Computed values

DFT-PBE run on AgCuTi2 (space group P4/mmm) finished: cell volume per atom = 15.8 Å3/atom
DFT (LDA) run on InN, at 1.5 GPa finished: cell volume per atom = 14.8 Å3/atom [experiment: InN (P63mc) at ambient pressure: volume = 15.39 Å³/atom (diffraction)]